FeP4O11 (P-1): calculated and measured properties

Volume
- calculated, r2SCAN+U: 12.75 Å³/atom
- experiment: 12.67 Å³/atom (293 K, diffraction)